Q: What does GGA-PBE give for chalcopyrite AgGaS2?
A: The theoretical band gap is 0.92 eV.
In the lab, it shows a band gap of 2.55 eV (chalcopyrite).

Task: estimate the PBE0 result for NaBrO3 (#198).
Answer: theoretical band gap 7.34 eV
When it is measured, the optical gap is 4.85 eV (single crystal, fundamental absorption, indirect transitions, optical absorption).

Q: What does HSE give for Cs2AgInCl6 double perovskite (on the r2SCAN+rVV10 structure)?
A: The theoretical band gap is 2.37 eV.

Task: estimate the PBE0 result for Sr2CaWO6 (#14) (on the r2SCAN structure).
Answer: theoretical band gap 5.41 eV
As measured, Sr2CaWO6 (P21/c) has an optical gap of 3.6 eV (at room temperature, from the onset of optical absorption).

Task: estimate the HSE06 with spin-orbit coupling result for orthorhombic perovskite SrZrO3 (#62) (on the r2SCAN structure).
Answer: theoretical band gap 5.31 eV

Q: What does r²SCAN give for Rb2CuVS4 (#70)?
A: The theoretical band gap is 1.45 eV.

Task: estimate the TASK result for antifluorite K2S (on the r2SCAN+rVV10 structure).
Answer: theoretical band gap 5.12 eV

Task: estimate the r2SCAN0 result for BiVO2(SeO3)2 (#14) (on the r2SCAN structure).
Answer: theoretical band gap 4.36 eV

Task: estimate the HSE result for monoclinic GeP (C2/m) (remark: it relaxed far from the starting structure).
Answer: theoretical band gap 1.88 eV
Experimentally, it has a band gap of 0.9 eV.

Task: estimate the HSE result for SnGeS3 (P21/c).
Answer: theoretical band gap 2.55 eV
In the lab, SnGeS3 (P21/c) shows a band gap of 2.23 eV.

Q: What does HSE06 with spin-orbit coupling give for NaBa2Cu3S5 (C2/m) (on the r2SCAN structure)?
A: The theoretical band gap is 1.56 eV.

Q: What does GGA-PBEsol give for alpha-Bi2Se3?
A: The theoretical band gap is 0.10 eV.
In experiments on it, the band gap is 0.27 eV (tetradymite, 298 K).